BaZnAl₃ in #119
functional: GGA-PBEsol
D(E) averaged from about 0.2 eV below to about 0.2 eV above EF: 0.344 states/eV per atom
GH: 34.25 GPa
polycrystalline Young's modulus (Hill): 85.11 GPa
elastic stiffness c11: 96.67 GPa
elastic stiffness c12: 17.90 GPa
elastic stiffness c13: 44.66 GPa

α-PbO2-type SnO2 in Pbcn
functional: r2SCAN meta-GGA
crystal density: 7.032 g cm⁻³
mean nearest-neighbour distance: 2.035 angstrom
unit cell dimension a: 4.732 angstrom
b lattice parameter: 5.743 angstrom
unit-cell parameter c: 5.238 angstrom
⟨dNN⟩ (Sn site, 6-fold coordination): 2.069 angstrom
experiment: a = 4.714, b = 5.727, c = 5.214 Å (powder, X-ray diffraction, on the paper's own axes); SnO2 (cassiterite, P42/mnm): density 7 g/cm³ (synthetic)